First-principles data

LiHgBr₃ (space group C2/m, monoclinic), biaxially strained by +1% in the (001) plane, cell otherwise fixed by rVV10 -> softest optical mode frequency at q = 0 (negative if unstable) 14.22 cm⁻¹
RuO2 (space group P42/mnm) by AM05 -> density of states within about 0.2 eV of the Fermi energy 0.588 states/eV per atom
trigonal Li₂ZrF₆ by r²SCAN -> E_f -3.7 eV/atom
Hg₂Mg₄S₃Se₃ (space group P3m1, trigonal) by LDA -> cell volume per atom 24 Å^3/atom
Pd₄Zn₃Al (space group I4/mmm, tetragonal) by r2SCAN+SOC -> E_f -0.7 eV/atom
ZrAgCu (space group I4mm, tetragonal) by GGA-PBEsol (remark: without LO-TO splitting) -> highest phonon wavenumber at q = 0 (without LO–TO splitting) 213 cm⁻¹
CdSiS₃ (space group R3̄, rhombohedral) by r2SCAN+D3(BJ)-ATM -> E_f -0.7 eV/atom
LaRh₂Si₂N (space group I4/mmm, tetragonal) by GGA-PBEsol -> room-temperature resistivity 28 μΩ cm
YRhAuIn (space group Pmmm, orthorhombic) by rev-vdW-DF2 -> E_f -0.6 eV/atom
Hg4CdSeTe4 (space group R3m) by PET-OMat-S+D3(BJ) (machine-learned potential) (remark: without LO-TO splitting) -> highest phonon wavenumber at q = 0 (without LO–TO splitting) 160 cm⁻¹
Nb₅Ni (space group Cmmm, orthorhombic), at 20 gigapascals by GGA-PBEsol -> softest optical mode frequency at q = 0 (negative if unstable) 125.6 cm⁻¹
Al2STe2 (space group I41md) by r²SCAN -> E_f -0.7 eV/atom
GaAl₃N₃As (space group Cm, monoclinic), at 2 gigapascals by HSE -> theoretical energy gap 0.0 eV
AgCu₃ (space group Pmmm, orthorhombic), in the unit cell of NiCu₃ by r²SCAN -> avg. NN distance r_NN 2.415 angstrom, average distance from the Ag site to its 12 nearest neighbors 2.539 angstrom
Ti2MnRu (space group Fm-3m) by PET-OMat-S (machine-learned potential) -> softest optical mode frequency at q = 0 (negative if unstable) 216.3 cm⁻¹
BeO (space group F4̄3m, cubic), at 2 gigapascals by GGA-PBEsol (remark: without LO-TO splitting) -> highest phonon wavenumber at q = 0 (without LO–TO splitting) 735 cm⁻¹ [measured: BeO (bromellite, P63mc) at ambient pressure: highest zone-centre phonon = 1097 cm⁻¹ (Raman)]
WCo₂Ni (space group P4/mmm, tetragonal) by PBEsol+DMFT -> highest long-lived on-site d-electron moment in the paramagnetic (PM) phase 0.066 μ_B, largest instantaneous d-shell magnetic moment 1.449 μ_B, m*/m_band 1.252
Ta₄CuGa (space group I422, tetragonal) by GGA-PBEsol -> softest optical mode frequency at q = 0 (negative if unstable) 80.87 cm⁻¹, ab-plane electron-phonon resistivity at 300 K 70.64 μΩ cm, e-ph resistivity at 300 K (I ∥ c) 40.47 μΩ cm, electron-phonon coupling parameter 0.450, electronic mean free path ℓ at 300 K 3.284 nm
PtAu₃ (space group P4/mmm, tetragonal) by GGA-PBEsol -> basal-plane ρλ 8.388 10⁻¹⁶ Ω m², ρλ along the c-axis 10.52 10⁻¹⁶ Ω m²
Rb2PdF6 (space group P-3m1), at 5 GPa by r2SCAN+D3(BJ) -> cell volume per atom 14 Å^3/atom [measured: Rb2PdF6 (Fm-3m) at ambient pressure: volume = 17.48 Å³/atom (diffraction)]
CdPSeO₂ (space group C2/m, monoclinic) by HSE06+D3 -> d_avg (O site to first-shell neighbours) 1.527 angstrom
BaSrMgAs₂ (space group Cmc2₁, orthorhombic) by HSE -> theoretical smallest valence-to-conduction band gap at the same k-point 1.764 eV
ScAl₃N₄ (space group Amm2, orthorhombic), ε_biax = +2% in the (010) plane by GW (G₀W₀@HSE06) -> theoretical energy gap 4.5 eV
Ni₂CuTi (space group I4/mmm, tetragonal) by SCAN (remark: doubtful: it includes the strain energy of another functional's geometry) -> E_f -0.4 eV/atom